DFT results

F6SrV [R-3m, No. 166], on the lattice of BaVF6
functional: WC
magnetic moment: 0.12 Bohr magnetons per atom

FeNi4 [Immm, No. 71]
functional: DFT-HSE06
magnetic moment: 1.31 Bohr magnetons per atom
experiment: Fe0.2Ni0.8 (alloy, Fm-3m): saturation moment per atom = 1.06 μB (magnetization below 5 K)

MoS2Se2V [P3m1, No. 156], at 4 GPa
functional: optB86b-vdW
magnetic moment: 0.12 Bohr magnetons per atom

CoGeMn2 [F-43m, No. 216], +1.5% uniaxial strain along [001]
functional: DFT-PBEsol
remark: doubtful
magnetic moment: 0.75 Bohr magnetons per atom
experiment: unstrained CoGeMn2 (F-43m): saturation moment per atom = 0.7475 μB (polycrystal, 5 K, SQUID)

CoGaMg [I4mm, No. 107], on the lattice of MgRuGa
functional: HISS
magnetic moment: 0.57 Bohr magnetons per atom

Co3Cr2MoTa6 [Immm, No. 71]
functional: DFT-HSE06
magnetic moment: 0.30 Bohr magnetons per atom

Fe6Ge2La3Si [C2/m, No. 12]
functional: DFT-r2SCAN
magnetic moment: 0.95 Bohr magnetons per atom

cubic manganese hexafluorozirconate, +1% biaxial strain in the (001) plane
functional: DFT-r2SCAN
magnetic moment: 0.62 Bohr magnetons per atom

AlO6RuSr2 [Fm-3m, No. 225], +1% biaxial strain in the (001) plane
functional: DFT (LDA)
remark: not the ground state
magnetic moment: 0.17 Bohr magnetons per atom

Co4IrNi3 [C222, No. 21]
functional: DFT (LDA)
magnetic moment: 1.05 Bohr magnetons per atom

As2Cr3O2Sr2 [I-4m2, No. 119]
functional: PBEsol+SOC
magnetic moment: 0.36 Bohr magnetons per atom

RbFeTe2 [C2/c]
functional: optB86b-vdW+U
magnetic moment: 0.00 Bohr magnetons per atom

hexagonal iron germanide, -3% biaxial strain in the (10-10) plane
functional: LAK
magnetic moment: 1.12 Bohr magnetons per atom
experiment: FeGe (P213): net moment = 0.5 μB/atom (on a bulk sample)

O4PtRu [Cmmm, No. 65]
functional: DFT-HSE06
magnetic moment: 0.33 Bohr magnetons per atom

CoNbSi [F-43m, No. 216], on the lattice of VCoSi
functional: DFT (LDA)
magnetic moment: 0.00 Bohr magnetons per atom

Al3MnRh2 [P4/mmm, No. 123]
functional: vdW-DF-cx
magnetic moment: 0.36 Bohr magnetons per atom